Formula, Symmetry, System, Functional, Remark, Result, experiment
ordered SnReSe2.5Te1.5, "P3m1, No. 156", -, r2SCAN+rVV10, doubtful: it includes the strain energy of another functional's geometry, formation energy 0.0 eV per atom, -
La3Au3Bi4, "I-43d, No. 220", -, r2SCAN, -, volume 28 Å³ per atom, -
H4FeO2Cl2, C2/m, +1.5% uniaxial strain along [001], vdW-DF-cx, -, net magnetic moment 0.4 μB per atom, "unstrained H4FeO2Cl2 (C2/m): saturation moment per atom = 0.4722 μB (in a saturating field, 4 K, static-field magnetization)"
La2Te2S, R-3m, "+3% biaxial strain in the (0001) plane, other dimensions held", vdW-DF-cx, -, calculated smallest direct gap 1.455 eV, -
SnPb14Si, R3m, -, PET-MAD-S 1.6 (machine-learned potential), -, shear modulus (Hill average) 11.82 GPa; Young's modulus (Hill average) 31.66 GPa; elastic constant C11 50.99 GPa; elastic constant C12 25.02 GPa; elastic constant C13 22.06 GPa; elastic constant C33 54.61 GPa, -
Cd3Sn3Se4Te2, "C2/m, No. 12", -, PET-OMAD-S (machine-learned potential), -, bulk modulus 56 GPa, -
ordered Ge0.5625Si0.4375, "P3m1, No. 156", -, HSE06, doubtful: it includes the strain energy of another functional's geometry, formation energy 0.0 eV per atom, -
V3Te4Se2, P3m1, -, TM, -, density of states within about 0.2 eV of the Fermi level 0.311 states/eV per atom; spin polarisation near the Fermi level 32.82 %; largest spin moment on one atom 1.197 μB, -
Ca2NiPtO6, "P-3m1, No. 164", -, LDA+U, -, calculated smallest direct gap 1.280 eV, -
ordered Mg0.5Cd0.5Cl, "R-3m, No. 166", -, RPA@r2SCAN, doubtful: it includes the strain energy of another functional's geometry, formation energy -1.5 eV per atom, -
Cu4Al, P213, +3% biaxial strain in the (001) plane, r2SCAN, -, density 7.478 g/cm³; mean distance to the nearest neighbour 2.446 Å; shortest distance from Al to its first shell of neighbours 2.373 Å; longest distance from Al to its first shell of neighbours 2.734 Å; strain normal to the (001) plane -3.625 %, -
ordered TiW0.5Mo0.5Se4, "Cm, No. 8", -, HSE06, doubtful: it includes the strain energy of another functional's geometry, formation energy -0.8 eV per atom, -
GdCuF6, "R-3m, No. 166", fixed LaCuF6 cell, HSE06+BSE, doubtful, binding energy of the lowest direct exciton 2.470 eV; energy of the lowest bright exciton 2.446 eV, -
PSe2, "R-3m, No. 166", -, HSE06+D3(BJ), -, volume 20 Å³ per atom, -
La2VNiO6, "R-3, No. 148", -, r2SCAN, not the ground state, volume 12 Å³ per atom, -
Nb2Se, "P4/nmm, No. 129", "+2% biaxial strain parallel to (001), zero out-of-plane strain", SOGGA, -, density of states within about 0.2 eV of the Fermi level 0.623 states/eV per atom, -
ZnCl2, -, "sheet, +1.5% biaxial strain in its plane", PET-OMAD-S (machine-learned potential), -, "energy relative to the unstrained cell 2.771 meV/atom; mean in-plane stress, positive in tension 0.813 N/m", -
Ag3Sn2, "C2/m, No. 12", -, HSE06, -, formation energy 0.1 eV per atom, -
SrCuO2, Cmcm, -, WC, -, volume 14 Å³ per atom, -
Al4P3Bi, "I-42m, No. 121", -, SOGGA11, without LO-TO splitting, highest zone-center phonon frequency 429 cm⁻¹, -
VRhPtPd, "P4mm, No. 99", -, PET-OMat-S (machine-learned potential), -, elastic constant C44 91.50 GPa; highest zone-centre vibration of the computed cell 266.1 cm⁻¹; Poisson's ratio (Hill average) 0.326; longitudinal speed of sound in a polycrystal 4.850 km/s; transverse speed of sound in a polycrystal 2.463 km/s; elastic Debye temperature 336.9 K, -
SnSi3CGe3, "P3m1, No. 156", -, SCAN+rVV10, -, volume 20 Å³ per atom, -
manganese aluminum boride MAB phase, -, uniaxial [001] strain of +1%, PBEsol+DMFT, -, largest lasting moment of a d shell in the paramagnet 0.501 μB; largest instantaneous moment of a d shell 1.877 μB; mass enhancement of the quasiparticles 1.658, -
Cs2HfBr5I, "I4mm, No. 107", -, LAK, doubtful, mean electron effective mass 1.55 electron masses, -